Simulation summary

| crystal | symmetry | case | functional | remark | result | observed |
|---|---|---|---|---|---|---|
| FePtNi | I4mm | under biaxial strain of +0.8% in the (110) plane | r²SCAN | - | min. optical phonon freq. at Γ (imag. as negative) 120.4 cm^-1 | - |
| LiHfIrPb | F-43m | - | PET-OMat-S (machine-learned potential) | - | bulk modulus B 132 GPa | - |
| LuTaAs2 | P63/mmc | - | LDA | - | average DOS within approximately ±0.2 eV of the Fermi level 0.080 states/eV per atom | - |
| CdZn4Se4Te | R3m | under biaxial strain of +0.8% in the (11-20) plane | Stillinger-Weber (force field) | - | volume 25 Å^3/atom | - |
| CaCd2As2 | I4/mmm | in the CaAg2As2 lattice | GGA-PBEsol | - | ρ_0λ along c 13.16 10⁻¹⁶ Ω m² | - |
| PbSn | Pmma | - | sX-LDA | - | calculated band gap 0.0 eV | - |
| MgScPtAu | F-43m | - | AM05 | doubtful: it includes the strain energy of another functional's geometry | formation enthalpy -0.9 eV/atom | - |
| In2NP | P3m1 | under an applied pressure of 0.5 GPa | r²SCAN | - | min. optical phonon freq. at Γ (imag. as negative) 32.10 cm^-1 | - |
| HfAgGa | P-6m2 | - | PBEsol+SOC | - | volume 17 Å^3/atom | - |
| Ba4SeTe3 | Cmmm | - | PET-MAD-S 1.6 (machine-learned potential) | - | volume 42 Å^3/atom | - |
| beta-HfMo2O8 | C2/c | +2% biaxial strain in the (001) plane | HSE | - | calculated band gap 4.3 eV | - |
| Sc3GeO | Pm-3m | - | vdW-DF3-opt2 | - | average DOS within approximately ±0.2 eV of the Fermi level 0.915 states/eV per atom; Voigt–Reuss–Hill shear modulus 39.76 GPa; Young's modulus E in the Hill approximation 106.9 GPa; C11 173.6 GPa; C12 84.28 GPa; C44 36.78 GPa | - |
| tetragonal SrWO4 | - | -0.75% axial strain in the [110] direction | GGA-PBEsol | - | ε(0) 9 | unstrained SrWO4 (I41/a): static permittivity = 8.6 (powder, microwave permittivity measurement) |
| Hf2MnVPt4 | Cmmm | on the lattice of Mo2MnVPt4 | r2SCAN+rVV10 | - | total magnetic moment per atom 0.7 μB/atom | - |
| PbSn4O9 | C2 | - | DD-PBE0 | - | calculated smallest direct gap 4.816 eV | - |
| Zr2NbN3 | Immm | - | r²SCAN | - | volume 12 Å^3/atom | - |
| GaInAsSb | Pmm2 | - | LDA | - | calculated band gap 0.0 eV | - |
| K2CaMgF6 | Fm-3m | - | r²SCAN | - | volume 15 Å^3/atom | - |
| YScIn2N4 | P2/m | under biaxial strain of +2.4% in the (001) plane | GGA-PBEsol | - | volume 13 Å^3/atom | - |
| Al2NP | Cm | - | LDA | doubtful: it includes the strain energy of another functional's geometry | formation enthalpy -0.9 eV/atom | - |
| BaCaSe2 | R-3m | - | r²SCAN | - | volume 31 Å^3/atom | - |
| NiPtSb2 | P-3m1 | - | LDA | - | volume 18 Å^3/atom | - |
| Rb3TlCl4 | I4/mmm | under biaxial strain of -1.5% in the (100) plane | HSE | - | calculated band gap 4.7 eV | - |
| CaNi2Si | R-3m | - | PET-OMat-S (machine-learned potential) | without LO-TO splitting | ω_max(Γ) 376 cm^-1 | - |
| Mo3S5Te | P3m1 | - | rev-vdW-DF2 | doubtful: it includes the strain energy of another functional's geometry | formation enthalpy -0.6 eV/atom | - |
| Ti4MoWAl6 | C2/m | - | PET-OMAD-S (machine-learned potential) | - | formation enthalpy -0.3 eV/atom | - |
| CrB-type ScSi | Cmcm | - | LDA | - | min. optical phonon freq. at Γ (imag. as negative) 190.1 cm^-1 | - |
| GaAl2P3 | Cmc21 | - | GGA-PBEsol | - | formation enthalpy -0.5 eV/atom | - |
| NaIrTe2 | P-3m1 | - | PET-OMAD-S (machine-learned potential) | - | C44 21.14 GPa; VRH Poisson's ratio 0.278; longitudinal sound velocity v_l (polycrystalline) 3.372 km s⁻¹; aggregate shear-wave velocity V_S 1.868 km s⁻¹; Debye characteristic temperature from elastic data 212.3 K | - |
| TiSTe | P-6m2 | at 3 GPa | rVV10 | - | calculated band gap 0.0 eV | - |
| InGa2N2As | Imm2 | under biaxial strain of +1.5% in the (001) plane | MS-PBEl | - | volume 16 Å^3/atom | - |
| LiSeSbS | Pm | - | r²SCAN | doubtful: the gap is so narrow that the bands may be crossed or inverted | calculated smallest direct gap 0.020 eV | - |